DFT results

crystal	symmetry	system	theory	remark	result	experiment
Ca3In4Ge2	P31m	Al_{In} center (12-fold site), 1 in 12	MACE-MPA-0 (machine-learned potential)	-	substitution energy 0.05 eV	-
Nb2TiSe6	C2/m	sheet, 1 layer	rVV10	-	average DOS within approximately ±0.2 eV of the Fermi level 0.665 states/eV per atom	-
Rh2NiPtGe2	P-4m2	-	GGA-PBEsol	-	B_0 198 GPa	-
LuTaO4	I41/a	-	TASK	-	energy at which optical absorption first reaches 10 per micrometre 5.827 eV; reflectance R at λ = 589 nm 11.78 %; refractive index at 589 nm 2.045; imaginary refractive index (589 nm) 0.000; refractive index at 193 nm 2.698; imaginary refractive index (193 nm) 0.944	-
Ag2CdSiS2Se2	C2	Te_{Se} center, 1 in 8	LDA	-	calculated largest energy gap near the Fermi level 0.280 eV; calculated energy separation between the highest filled and lowest empty states 0.280 eV	-
Zr3TiMoC5	Cm	-	r²SCAN	-	average DOS within approximately ±0.4 eV of the Fermi level 0.228 states/eV per atom	-
LaCoGe3	I4mm	-	MACE-MPA-0 (machine-learned potential)	-	volume 18.9 Å³/atom	volume 18.67 Å³/atom (diffraction)
Y5ZrN6	C2/m	-	GGA-PBEsol	-	B_0 187 GPa	-
CsRb4F5	C2/m	(010) surface plane, 4.0 Å film	HSE	-	electron affinity 0.69 eV	-
Si2Te	-	sheet	GGA-PBEsol	-	WF 4.03 eV	-
Hf2ZnC	P63/mmc	(10-10) surface, 14.0 Å film	HISS	-	average DOS within approximately ±0.2 eV of the Fermi level 0.413 states/eV per atom	-
Mg2Ir3Sb	P-3m1	(10-10) surface plane, 15.3 Å film	r2SCAN+SOC	-	average DOS within approximately ±0.2 eV of the Fermi level 0.344 states/eV per atom	-
Cs4KCuO2Se	P4/mmm	Br substituting for Se, 1 in 4	LDA	doubtful: it includes the strain energy of another functional's geometry	substitution energy -0.44 eV	-
Zr3PdAu2Zn3	P-62m	(10-10) surface plane, 12.9 Å film	r²SCAN	-	average DOS within approximately ±0.2 eV of the Fermi level 0.791 states/eV per atom	-
WMo2S6	Cm	sheet, 2 layers	mBEEF	doubtful	ionisation energy 5.89 eV	-
WRu4Al3	I4/mmm	-	PBEsol+DMFT	-	maximum long-time d-shell magnetic moment in the paramagnetic phase 0.037 μ_B; largest instantaneous d-shell magnetic moment 1.421 μ_B; quasiparticle mass enhancement 1/Z 1.100	-